Sr4SiGeO8 (F222), +1.5% shear strain between [100] and [001] | HSE06+BSE | refractive index at 589 nm with excitons 1.804
Mg5ZnO6 (Amm2) | TPSS | calculated smallest direct gap 3.111 eV
Au1 Pt1 Zn2 (P4/mmm) | hybrid DFT (HSE06) | volume 15.1 Å³ per atom
Be1 Mg3 N6 P2 (P1) | DFT (r2SCAN) | longitudinal speed of sound in a polycrystal 10.04 km/s | transverse speed of sound in a polycrystal 5.758 km/s | elastic Debye temperature 884.3 K
Mn3 Pb1 (Fm-3m) | vdW-DF-cx (remark: not the ground state) | density of states within about 0.2 eV of the Fermi level 1.391 states/eV per atom | mean Fermi velocity 2.145 10⁵ m/s | spin polarisation near the Fermi level -56.12 % | largest spin moment on one atom 3.536 μB
SrZnO2 (Pnma), at 12 GPa | PET-MAD-S 1.6+D3(BJ) (machine-learned potential) | volume 12.0 Å³ per atom; vs measured: SrZnO2 (Pnma) at ambient pressure: volume 13.90 Å³/atom (diffraction)
LaPt2In2B (P4/mmm) | DFT (PBEsol) | formation energy -0.48 eV per atom
Be1 Hg3 Se2 Te2 (Cmm2) | DFT (r2SCAN) | electron effective mass 0.05 electron masses